| crystal | space group | system | theory | remark | result | expt. |
|---|---|---|---|---|---|---|
| Hf2WS3Te3 | Cm | - | rev-vdW-DF2 | - | ΔE_f -0.88 eV per atom | - |
| SiO2 | P213 | - | PBEsol | - | calculated lowest direct bandgap 6.063 eV | SiO2 (P42/mnm): optical gap 8.75 eV (single crystal, 290 K, optical absorption threshold) |
| Ga3PAs2 | P3m1 | P3m1 ordering, 33% unlike pairs | HSE06@PBE | - | calculated lowest direct bandgap 1.242 eV | - |
| NbSSe | P3m1 | - | GFN1-xTB (tight binding) | - | calculated VBM–CBM gap 0.00 eV | - |
| CdS | P63mc | at the lattice parameters of CdSe | PBEsol | - | Debye temperature from elastic wave velocities 231.8 K | unstrained CdS (wurtzite, P63mc): Debye temperature 219 K (0 K) |
| Li2Ag2Sn2Sb3As | Fmm2 | -2.4% biaxial strain parallel to (100) | SCAN | doubtful | electronic DOS in a window of about ±0.2 eV centered on the Fermi energy 0.159 states/eV per atom | - |
| bcc Fe | Im-3m | - | optB86b-vdW | - | atomic volume 11.0 A^3/atom | volume 11.78 Å³/atom (diffraction) |
| AuBr | P42/ncm | -2.4% biaxial strain parallel to (001) | PBE+D3 | - | E_strain 4.399 meV atom⁻¹; average in-plane normal stress (+ tensile, − compressive) -1.271 GPa | - |
| ZnSiN2 | P3m1 | +1.5% biaxial strain parallel to (0001) | PBE | - | calculated lowest direct bandgap 0.631 eV | - |
| TaTiN2 | Imm2 | - | PBE | without LO-TO splitting | highest optical phonon frequency at Γ 639 cm-1 | - |
| SnW3O8 | R-3 | at the lattice parameters of Zr3SnO8 | PBEsol | - | mean nearest-neighbour (NN) spacing 2.021 Å; average W-site bond length (6 nearest neighbors) 1.991 Å | - |
| MoW5 | Cmmm | - | PBE | - | electronic DOS in a window of about ±0.2 eV centered on the Fermi energy 0.491 states/eV per atom | - |